compound; symmetry; case; theory; remark; result; experiment
AlB4N4P; R3m; -; LDA; doubtful: it includes the strain energy of another functional's geometry; formation energy -1.0 eV per atom; -
AgCuHfSe3; Cmcm; -; HSE03; -; theoretical band gap 0.8 eV; -
Ca2Pt3Au3Al4; Cmmm; -; PET-OMAD-S (machine-learned potential); -; "shear modulus (Hill average) 53.18 GPa; Young's modulus (Hill average) 139.1 GPa; highest zone-centre vibration of the computed cell 388.4 cm⁻¹; Poisson's ratio (Hill average) 0.308; longitudinal speed of sound in a polycrystal 4.290 km/s; transverse speed of sound in a polycrystal 2.261 km/s"; -
Sr2CaMgO4; I-4m2; -; r²SCAN+D3(BJ); -; mean electron effective mass 0.44 electron masses; -
Co3Ge; Pm-3m; -; HSE06; -; "density of states within about 0.4 eV of the Fermi level 0.266 states/eV per atom; spin polarisation near the Fermi level 5.87 %; largest spin moment on one atom 1.769 μB"; -
Cu2CdSiSTe3; Cm; -; PBEsol; -; lowest optical phonon at the zone centre (negative if imaginary) 44.60 cm⁻¹; -
SrClI; P3m1; -; LDA; -; theoretical band gap 3.8 eV; -
CsYIn2I6; R3; -; GW (G0W0@HSE06); -; theoretical band gap 4.0 eV; -
In3GaP2Sb2; C2; +3% biaxial strain in the (100) plane; PBEsol; without LO-TO splitting; highest zone-center phonon frequency 319 cm⁻¹; -
YNi4Si; Cmmm; -; r2SCAN; -; "density 7.319 g/cm³; mean distance to the nearest neighbour 2.428 Å; lattice constant a 5.029 Å; lattice constant b 8.116 Å; lattice constant c 3.910 Å; mean distance from the Si site to its 8 nearest neighbours 2.363 Å"; -
InGa4AlSb6; P3m1; -; LDA; -; volume 29 Å³ per atom; -
CoAgSn4; P4/mmm; on the lattice of CoCuSn4; MACE-MPA-0 (machine-learned potential); -; lowest optical phonon at the zone centre (negative if imaginary) 65.83 cm⁻¹; -
Y3Cu3SiGe2; P-62m; -; PBEsol; -; "density of states within about 0.2 eV of the Fermi level 0.146 states/eV per atom; shear modulus (Hill average) 61.82 GPa; Young's modulus (Hill average) 154.4 GPa; elastic constant C11 158.9 GPa; elastic constant C12 65.71 GPa; elastic constant C13 71.12 GPa"; -
NaLiSrSiO4; I-4; -3% biaxial strain in the (001) plane, other dimensions held; PBEsol; without LO-TO splitting; highest zone-center phonon frequency 890 cm⁻¹; -
RbNaO; F-43m; -; LDA; doubtful: the cell is unstable against strain in DFT; "elastic constant C11 77.58 GPa; elastic constant C12 20.21 GPa; elastic constant C44 -17.92 GPa"; -
WNbZrSnS8; P-1; -; HSE06; -; lowest optical phonon at the zone centre (negative if imaginary) 37.65 cm⁻¹; -
Be4IrIn; F-43m; -; PBEsol; -; bulk modulus 176 GPa; -
GeIBr2; C2/m; -; HSE06+D3; without LO-TO splitting; highest zone-center phonon frequency 320 cm⁻¹; -
BaAlGaSe4; Ama2; +3% uniaxial strain along [001]; GLLB-SC; -; theoretical smallest direct gap 4.175 eV; -
Zn4As2IBr; I-4; -; PBEsol; -; volume 25 Å³ per atom; -
CaPdGa6; P4/mmm; -; r2SCAN; -; volume 19 Å³ per atom; -
wolframite InTaO4; -; +0.5% biaxial strain in the (001) plane; PET-OMat-S (machine-learned potential); without LO-TO splitting; highest zone-center phonon frequency 776 cm⁻¹; unstrained InTaO4 (P2/c): highest zone-centre phonon 829 cm⁻¹ (powder, Raman scattering)
monoclinic WO3; P21/c; +3% uniaxial strain along [010]; r²SCAN0+SOC; -; volume 14 Å³ per atom; unstrained WO3 (P21/c): volume 13.24 Å³/atom (diffraction)
Ag2CdGeSeS3; Cm; -; PBEsol; doubtful: the gap is so narrow that the bands may be inverted; mean electron effective mass 0.07 electron masses; -
Hf2TiN2; R-3m; -; WC; doubtful: the average over energy may be far from the value at the Fermi level itself, and can even change the other way; density of states within about 0.2 eV of the Fermi level 0.506 states/eV per atom; -
Ni7Al; I4/mmm; +1.5% biaxial strain in the (100) plane; HSE06; -; "density of states within about 0.2 eV of the Fermi level 0.285 states/eV per atom; spin polarisation near the Fermi level -11.43 %; largest spin moment on one atom 0.991 μB"; -
Ag3Tl2BiO6; C2/m; -0.8% biaxial strain in the (100) plane; PET-OMAD-S (machine-learned potential); without LO-TO splitting; highest zone-center phonon frequency 537 cm⁻¹; -
Ga5AlN2Sb4; P3m1; -; LDA; doubtful: it includes the strain energy of another functional's geometry; formation energy 0.1 eV per atom; -
Al2CO; P-4m2; +2% biaxial strain in the (001) plane; TM; -; theoretical smallest direct gap 1.645 eV; -
HgGaSbTe; R3m; -; PET-MAD-S 1.6 (machine-learned potential); -; formation energy -0.2 eV per atom; -
CaFeO3; Pm-3m; on the lattice of BaFeO3; r2SCAN; -; lowest optical phonon at the zone centre (negative if imaginary) -121.7 cm⁻¹; -
scheelite-type LuVO4; I41/a; at 10 GPa; PBEsol; -; theoretical band gap 2.6 eV; LuVO4 (I41/amd) at ambient pressure: band gap 3.79 eV (normal-incidence reflectance maximum)